DFT results

| crystal | space group | case | theory | remark | result | observed |
|---|---|---|---|---|---|---|
| CoIr3Ge4 (cobalt iridium germanide) | Pm | - | PET-OMat-S (machine-learned potential) | - | bulk elastic modulus 166 GPa | - |
| MgPb3Sn2Se6 (magnesium lead tin selenide) | P3m1 | - | HISS | - | electron band mass 0.22 m₀ | - |
| Rb2NaKH4 (rubidium sodium potassium hydride) | Cmmm | - | PET-OMAD-S (machine-learned potential) | - | G_VRH 8.86 GPa; E_Hill 21.85 GPa; ν_VRH 0.233; polycrystalline longitudinal sound velocity 3.398 km s⁻¹; transverse acoustic velocity vT in polycrystalline form 2.006 km s⁻¹; θD^el 235.0 K | - |
| Y-Ag-Sn compound Y2AgSn | Fm-3m | - | r²SCAN | - | length of lattice vector a 7.382 Å; ρ 6.678 g/cc; ⟨dNN⟩ 3.196 Å | - |
| GeO2 | Ibam | at 6 GPa | LDA | doubtful: it relaxed to a cell whose proportions differ from the given one's by over 8% | volume 11.1 Å3/atom | GeO2 (P42/mnm) at ambient pressure: volume 9.23 Å³/atom (diffraction) |
| Cd2PbS2Se | P1 | - | r²SCAN | - | electron band mass 0.24 m₀ | - |
| Li5NCl2 | Immm | - | M08-SO | - | calculated band gap 5.04 eV | - |
| TiGeSi | Cmmm | on the lattice of WGeSi | r²SCAN | - | electron-phonon coupling parameter 0.781; mean free path of electrons at 300 K 3.321 nm | - |
| Be2PdO4 (beryllium palladium oxide) | Cmmm | - | GGA-PBEsol | - | calculated band gap 1.70 eV | - |
| Sr2AsPS6 | R3 | - | MACE-MPA-0+D3(BJ) (machine-learned potential) | - | bulk elastic modulus 29 GPa | - |
| Nb-V-Cr-Mn compound Nb4VCrMn6 | I4/mmm | - | GGA-PBEsol | - | bulk elastic modulus 248 GPa | - |
| BaGa2O4 (barium gallium oxide) | P2_1 | - | GGA-PBEsol | - | εs 11.4 | - |
| CaRuO4 (calcium ruthenium oxide) | I4_1/a | +1% biaxial strain in the (001) plane | r2SCAN0 | - | magnetic moment 0.00 Bohr magnetons per atom | - |
| MnRh | Pm-3m | - | SCAN+rVV10 | - | density of states N(E) averaged over approximately EF ± 0.2 eV 0.774 states/eV per atom; mean Fermi speed 4.204 10⁵ m/s; near-EF spin polarization 73.09 %; largest single-site spin moment (m_max) 3.689 Bohr magnetons | MnRh (tetragonal CuAu (L1_0) type, P4/mmm): ordered moment 2.3 μB (for Mn, 77 K, neutron diffraction) |
| Ba2In6BiSb (barium indium bismuth antimonide) | Amm2 | - | vdW-DF2 | - | formation energy from the elements -0.38 eV per atom | - |
| ReB3 | R-3m | - | HSE06 | - | formation energy from the elements -0.12 eV per atom | - |